When BPSe₄ (I4̄) is calculated with r2SCAN meta-GGA, the atomic volume is 23.2 Å³ per atom. We ran DFT (PBE) on Na2Te (Fm-3m) (+0.8% uniaxial strain along [110]) and found that its atomic volume is 33.5 Å³ per atom. As measured, unstrained Na2Te (Fm-3m) has a volume of 32.42 Å³/atom (diffraction). We ran RPBE on antifluorite Be₂C (pressure: 5 GPa) and found that its atomic volume is 6.8 Å³ per atom. In the lab, Be2C (Fm-3m) at ambient pressure shows a volume of 6.77 Å³/atom (diffraction). When marcasite-type FeSe2 (Pnnm) (at 6 GPa) is calculated with DFT (PBEsol), the atomic volume is 15.3 Å³ per atom. Experiment gives FeSe2 (Pnnm) at ambient pressure a volume of 16.48 Å³/atom (50 K, diffraction). When C15 ZrMo₂ (Fd3̄m) (pressure: 10 GPa) is calculated with DFT (PBEsol), the atomic volume is 17.0 Å³ per atom. As measured, ZrMo2 (Fd-3m) at ambient pressure has a volume of 18.20 Å³/atom (diffraction). When SrAl₂Si₂ (P3̄m1) is calculated with PET-OMAD-S (machine-learned potential), the atomic volume is 22.1 Å³ per atom. When Pt₂CuAl (P4/mmm) is calculated with DFT (PBEsol), the atomic volume is 13.6 Å³ per atom. We ran DFT (PBEsol) on AlB2-type TiB₂ and found that its atomic volume is 8.4 Å³ per atom. Measurements on it find a volume of 8.55 Å³/atom (diffraction).